compound	space group	case	lab value	functional	remark	result
LiMgAs	F-43m	-	-	evGW0	-	calculated band-gap energy 2.61 eV
Ge3TeSe2	P3m1	-	-	optB86b-vdW	-	mass per unit volume 5.73 g cm⁻³; energy relative to the most stable decomposition products 8 meV per atom
Zr2NbC2	C2/m	-	-	r²SCAN	-	London magnetic penetration depth of the defect-free crystal (r2SCAN plus any SOC correction) 71 nm; ξ0 (clean limit, r2SCAN + any SOC correction) 554 nm; λ⟨ω²⟩ (r2SCAN, with any SOC correction) 593 meV²; logarithmic moment ω_log of the Eliashberg spectral function at the r2SCAN level, after any spin-orbit correction 26.2 meV; μ₀H_c(0 K) 7 mT
D019 Ni3In	-	-	-	r2SCAN, Reuss's bound at 300 K	-	r2SCAN-calculated K_Reuss at room temperature 155.6 GPa
Ag2CdGeTe4 (213)	I-4	-	-	r²SCAN	may be polar	surface energy 0.35 J m⁻²
Sc2Hf2N3	C2/m	-	-	r²SCAN	-	ΔHf -1.79 eV per atom
CaSnCl4 (100)	C2/m	-	-	r²SCAN	-	VBM depth below vacuum 6.91 eV
PtSnTe	P213	-	-	r²SCAN	-	lattice contribution to the thermal conductivity at room temperature, maximized over direction (Boltzmann equation, r2SCAN functional) 9.81 W/(m·K)
rhombohedral BiFeO3	R3c	-	-	Boltzmann equation in r2SCAN	-	ratio of coherence conductivity κc to total lattice thermal conductivity κL at room temperature (BTE with the r2SCAN functional) 15.71 %; mean relative phonon linewidth at room temperature (BTE, r2SCAN) 5.08 %
SrLaMgNbO6	Pc	-	-	r²SCAN	-	modulus of rigidity (G) 81 GPa; Young's modulus of elasticity 206 GPa
CaFe3Ti4O12	Im-3	-	-	r2SCAN+U	-	ΔHf -2.78 eV per atom
cubic perovskite SrNbO3	Pm-3m	-	-	r²SCAN	-	compression modulus 190 GPa
KLaSiSe4	P2_1	-	-	r²SCAN	-	atomic volume 29.8 Å³ per atom
Ta3O2	Aem2	-	-	r2SCAN+rVV10	-	ΔHf -1.69 eV per atom
CuZn2AlTe4	I-4	-	-	r²SCAN	-	maximum electromechanical coupling coefficient k_t² 0.1 %; maximum longitudinal piezoelectric coefficient d33 1.1 pC/N; maximum longitudinal piezoelectric stress coefficient 0.08 C/m²; largest thin-film transverse piezoelectric coefficient e31,f 0.07 C/m²; g33,max 12.2 mV m/N; (e31,f²/ε)_max 0.1 GPa
Ruddlesden–Popper Ba3Sn2O7	-	-	-	HSE	-	calculated minimum direct band gap 3.87 eV; calculated energy gap including spin-orbit interaction 3.54 eV
Nb5Si3	I4/mcm	-	-	r2SCAN, for the best-conducting or the mean polarisation	above a zero of ε1 at 1.63 eV that is too damped to count	lowest plasmon energy (best-conducting or mean polarization) 20.04 eV
Hf3BN2	Immm	-	-	r²SCAN	-	modulus of rigidity (G) 180.9 GPa; Young's modulus of elasticity 434 GPa
ZrSb	Cmcm	-	-	r2SCAN, with independent particles	-	optical constant k of the film at 365 nm 2.23; index of refraction of the film at 365 nm 3.08
InGeSe3	R-3	temperature: 300	-	r2SCAN+rVV10	-	c-axis lattice thermal conductivity at room temperature from the Boltzmann transport equation with r2SCAN 1.20 W/(m·K)
Ag2MgSiTeSe3	Cm	-	-	r²SCAN	-	lattice contribution to the thermal conductivity along a at room temperature (Boltzmann transport, r2SCAN functional) 0.75 W/(m·K); κ_lat,b (300 K, BTE, r2SCAN) 0.89 W/(m·K); c-axis lattice thermal conductivity at room temperature from the Boltzmann transport equation with r2SCAN 0.63 W/(m·K); κ-weighted median phonon MFP (r2SCAN, BTE, 300 K) 8.4 nm; isotopically pure average lattice thermal conductivity at room temperature (r2SCAN, BTE) 0.76 W/(m·K); 4ph share of heat-carrying phonon scattering at room temperature in r2SCAN 25.6 %
BaNiO2	Cmcm	-	-	r2SCAN+U	-	calculated band-gap energy 1.71 eV
zinc blende AlAs	-	temperature: 300	volume = 22.67 Å³/atom (diffraction)	self-consistent phonons (a learned potential corrected by r2SCAN, on DFT's structure as the potential relaxed it when warm)	-	lowest static phonon frequency in the supercell at room temperature (SCPH, r2SCAN-corrected potential) 55 cm⁻¹; lowest cell-doubling ω_static (SCPH, 300 K, r2SCAN-corrected MLP) 78 cm⁻¹; static frequency of the lowest-lying zone-centre optic mode at room temperature by SCPH with an interatomic potential corrected to the r2SCAN level 349 cm⁻¹; lowest optical phonon frequency at q = 0 in the static limit, if the mode is polar, at room temperature from SCPH with a machine-learned potential corrected to r2SCAN 349 cm⁻¹; SCPH anharmonicity parameter σ at room temperature with quantum nuclear motion, using an interatomic potential corrected to the r2SCAN level 0.17; mean atomic volume at room temperature by SCPH with an r²SCAN-corrected machine-learned force field 23.03 Å³ per atom
MgAg3Sn	P2_1/m	-	-	r²SCAN	-	atomic volume 18.8 Å³ per atom
Li2Cu3Ge	R-3m	-	-	r2SCAN, with independent particles	-	optical constant k of the film at 248 nm 1.95; index of refraction of the film at 248 nm 1.24
Zr2Ta2C3	C2/m	-	-	Ziman's formula (on r2SCAN's electron-phonon coupling, with PBEsol's spin-orbit correction)	-	r2SCAN phonon-limited temperature coefficient of resistivity α at room temperature with any correction for spin-orbit coupling 0.449 % per K
La4Ru3	C2/m	-	-	r²SCAN	-	ΔHf -0.24 eV per atom
AuTl2Sn3	Cm	-	-	r²SCAN	-	ΔHf 0.00 eV per atom
NiGeF6 (01-12)	R-3	-	-	r²SCAN	-	VBM depth below vacuum 8.85 eV
Ca3YPd4	P4/mmm	-	-	r2SCAN, intrinsic part, bands filled at 300 K	-	r2SCAN spin Hall conductivity with spin polarization parallel to the spin current 9 ħ/e S/cm; spin Hall conductivity σSH from the r2SCAN meta-GGA 134 ħ/e S/cm
monoclinic AgO	-	-	volume = 13.25 Å³/atom (diffraction)	r2SCANh	-	atomic volume 13.5 Å³ per atom
CaIr2GaSi (100)	P4/nmm	-	-	r²SCAN	-	surface energy 1.59 J m⁻²